Simulation summary

Within DFT-r2SCAN, CsPd3Hg5 (P6/mmm, hexagonal) is found to have a magnetic moment per atom of 0.0 μ_B/atom.
Within HSE (33% exact exchange), magnesium-doped GaN with a dopant concentration of 10^17.7 cm⁻³, grown at 1400 °C and anion share 1 is found to have an acceptor level measured from the valence-band edge of 0.461 eV.
K3TeCl (Pnma, orthorhombic) was studied in r2SCAN+rVV10, where its volume equals 38 Å^3/atom.
Th3AsO5 (C2/m, monoclinic) was studied in r2SCAN+rVV10, where its volume equals 16 Å^3/atom.
an excess hole in strained corundum-type Ga2O3 (ε = +1%, 0%) was studied in our DFT code (PBEsol+U), where its polaron stabilisation energy equals 1.11 eV, its Ea (hopping) equals 0.521 eV and its optical detrapping energy equals 2.88 eV.
Within DFT-PBEsol, W2Os2Pt (Cmcm) is found to have a volume of 15 Å^3/atom.
Within DFT-r2SCAN, Er2Ni2Pb (Cmmm, orthorhombic) is found to have a D_calc of 10.90 g/cm³, a signed distance to the hull of all other phases (positive above) of -8 meV/atom and a total DOS at the Fermi energy of 0.57 per eV per atom.
Cs7Li2(PO4)2 (P-1, triclinic) was studied in DFT-PBE, where its enthalpy of formation equals -1.9 eV/atom.
NiThTe (P-3m1, trigonal) was studied in r2SCAN+rVV10, where its volume equals 28 Å^3/atom.
Within DFT-r2SCAN, ScAlN2 (R-3m, rhombohedral) is found to have a bulk modulus of 238 GPa.
Within HSE06, with the vacuum from r2SCAN, the (0 1 0) fergusonite lutetium tantalate surface (C2/c, monoclinic) (against: SiC) is found to have an ionisation energy calculated with HSE06 of 8.79 eV and an E_vac − EC (HSE06) of 3.05 eV.
the (1 0 0) B19 VPt surface was studied in DFT-PBE, where its work function φ equals 4.8 eV.
Within DFT-r2SCAN, the (3 1 1) LaAuBi surface (F-43m, cubic) is found to have a surface energy σ of 0.6 J m-2.
In experiments on Mo3Al (Pm-3n), the density is 8.619 g/cm³ (X-ray). Cr3Si-type Mo3Al was studied in DFT-PBE, where its D_calc equals 8.54 g/cm³, its signed distance to the hull of all other phases (positive above) equals -122 meV/atom, its atomization energy per atom equals 5.83 eV/atom and its total DOS at the Fermi energy equals 0.46 per eV per atom.
the (0 0 1) La2NiSb surface (Pnma, orthorhombic) was studied in r2SCAN+rVV10, where its surface energy σ equals 1.0 J m-2.
4H-SiC, doped with 10^19.5 cm⁻³ Al, grown at 1800 °C with anion share 1 was studied in our DFT code (r2SCAN), where its log₁₀(p/cm⁻³) equals 18.75, its acceptor level measured from the valence-band edge equals 0.160 eV, its compensating charge density (log10 of the value in cm⁻³) equals 13.63 and its chemical potential excess over saturation equals -0.659 eV.
RuRh2Ge2 (P-3m1) was studied in DFT-r2SCAN, where its enthalpy of formation equals -0.3 eV/atom.
Within DFT-r2SCAN, Hf2CS2 (R-3m, rhombohedral) is found to have a volume of 18 Å^3/atom.
Within r2SCAN+rVV10, the (110) surface of Ba2Ru (Fm-3m) (remark: perhaps lowered by a distortion) is found to have a surface energy σ of 0.5 J m-2.
zinc-doped GaAs with a dopant concentration of 10^18.4 cm⁻³, grown at 400 °C and anion share 0.7 was studied in VASP (PBEsol), where its log₁₀(p/cm⁻³) equals 18.40, its acceptor level measured from the valence-band edge equals 0.0212 eV, its log10 of the solubility limit in cm⁻³ equals 20.35 and its chemical potential excess over saturation equals -0.591 eV.
The (100) surface of Zn2BeTe3 (Imm2) was studied in DD-RSH-CAM, with the vacuum from r2SCAN, where its depth of the valence band maximum below the vacuum level from DD-RSH-CAM equals 5.77 eV and its electron affinity (EA) from the DD-RSH-CAM hybrid functional equals 2.75 eV.
Within DFT-r2SCAN, Ra2Sc2O5 (Ima2) is found to have an enthalpy of formation of -3.3 eV/atom.
threefold-coordinated oxygen vacancy in HfO2 at Δμ(O) = −2 eV was studied in DFT-HSE06, where its trap depth Et for the first electron equals 2.10 eV, its relaxation energy for the first trapped electron equals 1.28 eV, its optical trap depth of the first electron equals 3.38 eV, its U (correlation energy) equals 0.515 eV and its E_binding equals 0.000 eV.
a dilute solid solution of antimony in silver at 300 °C was studied in DFT-PBEsol, where its barrier height of the exchange jump equals 0.509 eV.
Within the learned potential PET-MAD (on structures that it relaxed and DFT didn't), magnesium iron hydride (Fm-3m, cubic) (ion: H, by: vacancy) is found to have a hydrogen vacancy migration energy Em (machine-learning interatomic potential) of 0.62 eV and a H vacancy migration barrier for 3D diffusion (machine-learning potential) of 0.62 eV.
Within VASP (PBEsol with hybrid band edges), SnS with a SnSe content of 50%, doped with 10^17 Na atoms/cm³ and 10^16.3 Cl atoms/cm³, after growth at 450 °C with anion share 1 is found to have a log₁₀(p/cm⁻³) of 18.97, a compensating charge density (log10 of the value in cm⁻³) of 16.3, a log10 of the solubility limit in cm⁻³ of 19.83 and a chemical potential excess over saturation of -0.144 eV.
Experimentally, LiAs (P21/c) has a volume of 18.01 Å³/atom (diffraction). Within DFT-r2SCAN, lithium monoarsenide (P2_1/c, monoclinic) is found to have a volume of 18 Å^3/atom.
Ca2Ir2Si (C2/c, monoclinic) was studied in DFT-r2SCAN, where its enthalpy of formation equals -0.8 eV/atom.
LaRu2Al3 (P6/mmm, hexagonal) was studied in DFT-r2SCAN (remark: the magnetic order is undecided), where its largest site-resolved magnetic moment equals 0.22 μB, its magnetization equals 0.07 T, its unsigned degree of spin polarisation at EF equals 2 % and its lowest energy among non-FM spin configurations, referenced to FM equals 4.7 meV per magnetic atom.
Experiment gives NaAl(CO3)(OH)2 (Imma) a formation enthalpy of -1964 kJ/mol (dawsonite, 298.15 K). dihydroxyaluminum sodium carbonate (Imma, orthorhombic) was studied in DFT-r2SCAN, where its enthalpy of formation equals -2.0 eV/atom.
Within DFT-r2SCAN, C-type thulium disilicate (remark: 4f moments left out) is found to have a magnetic moment per atom of 0.0 μ_B/atom.
CsAlSe2 (C2/c) was studied in DD-RSH-CAM with spin-orbit coupling, where its calculated minimum direct energy gap less the fundamental gap with the dielectric-dependent range-separated hybrid DD-RSH-CAM equals 0.02 eV.